First-principles data

Experiment gives unstrained GaSe (P63/mmc) a band gap of 2.0 eV. We ran LDA (VWN) on β-gallium selenide (+1% axial strain along [0001] at fixed cross-section) and found that its calculated E_gap is 0.86 eV.

When CaCd2AsSb (P3m1) is calculated with optPBE-vdW, the calculated E_gap is 0.00 eV.

Experiment gives LaN2OTa (perovskite) an optical gap of 2.0 eV (powder, 298 K, diffuse reflectance onset). We ran HSEsol on LaN₂OTa (#154) and found that its calculated E_gap is 2.15 eV.

We ran HISS on Mo₅Nb₂ (#12) ((001) in-plane biaxial strain of +3%, no out-of-plane cell relaxation) and found that its calculated E_gap is 0.00 eV.

When C₃Hf₂Mo₂ (#166) is calculated with HISS, the calculated E_gap is 0.00 eV.

We ran HSE on AuCa₂IO₂ (#166) and found that its calculated E_gap is 2.88 eV.

We ran HSEsol on Cu₇Pt₂ (#71) and found that its calculated E_gap is 0.00 eV.

We ran TASK on SbTi₇ (#139) and found that its calculated E_gap is 0.00 eV.

We ran sX-LDA on CuOPTh (#129) and found that its calculated E_gap is 0.00 eV.

When BaFLuTe₂ (#123) is calculated with DFT-LDA, the calculated E_gap is 0.59 eV.

When BaNi₂Si (#59) is calculated with HSE, the calculated E_gap is 0.00 eV.

We ran HSE on AgHgKS₂ (#12) ((010) in-plane biaxial strain of +3%, no out-of-plane cell relaxation) and found that its calculated E_gap is 1.18 eV.